First-principles data

Compound, Symmetry, System, Functional, Remark, Result, measured
beta-TeO2, Pbca, -1.6% uniaxial strain along [001], HSE06+D3, -, calculated Eg^dir 3.432 eV, unstrained TeO2 (Pbca): optical gap 3.7 eV (optical absorption)
C14Cl8S2, "P2_1/c, no. 14", -, PBEsol+D3, -, calculated Eg^dir 2.301 eV, -
Cs2PdHg2Cl8, "C2/m, no. 12", -, M06-SX, -, calculated Eg^dir 4.192 eV, -
TiPt2S5Se, "Cm, no. 8", +0.75% uniaxial strain along [100], HSE06+D3(BJ), -, calculated Eg^dir 1.406 eV, -
ordered In0.625Ga0.375Te0.5Se0.5, "P3m1, no. 156", "-1.5% biaxial strain in the (0001) plane, other dimensions held", HSE06+D3, -, calculated Eg^dir 0.904 eV; strain-induced change in total energy 4.691 meV atom⁻¹; mean in-plane stress (negative in compression) -1.496 GPa, -
stannous sulfide (SnS), "P2_1/m, no. 11", -1% biaxial strain in the (001) plane, optB88-vdW, doubtful: the gap is so narrow that the bands may be crossed or inverted, calculated Eg^dir 0.910 eV, "unstrained SnS (orthorhombic, Pnma): smallest direct gap 1.3 eV (approximate)"
CaLa2SnO6, "R-3, no. 148", -, GGA-PBEsol, -, calculated Eg^dir 4.417 eV, -
TeAsI, "P2_1/m, no. 11", "+2.4% biaxial strain in the (100) plane, other dimensions held", HSE06+D3, -, calculated Eg^dir 1.360 eV; direction-averaged hole mass mh (harmonic mean) 1.129 m0; strain-induced change in total energy 6.124 meV atom⁻¹; mean in-plane stress (negative in compression) 1.195 GPa, -
orthorhombic caesium lead bromide, -, -, GGA-PBEsol, -, calculated Eg^dir 2.828 eV, -
sodium tetrathiophosphate (Na3PS4), "Pmn2_1, no. 31", -, HSE06, -, calculated Eg^dir 4.053 eV, "Na3PS4 (P-421c): band gap 4.05 eV (powder, UV-vis diffuse reflectance)"
Hg3Bi2S2Cl8, C2/m, +1.6% biaxial strain in the (100) plane, HSE06@PBE, -, calculated Eg^dir 4.061 eV, "unstrained Hg3Bi2S2Cl8 (C2/m): optical gap 3.26 eV (at an unstated temperature, by optical measurement)"
ordered Cd0.8Mg0.2O, "I4/m, no. 87", -, SCAN+rVV10, -, calculated Eg^dir 1.542 eV, -